Computed values

Cd3SbBr2Cl (Pm) | DFT-HSE06 | calculated smallest direct gap: 1.387 eV
rhombohedral CuO2Sc, -3.6% uniaxial strain along [0001] | sX-LDA | calculated band gap: 3.97 eV [measured: unstrained CuO2Sc (3-layer polytype, R-3m): optical gap 3.88 eV (powder, UV-vis absorption spectra)]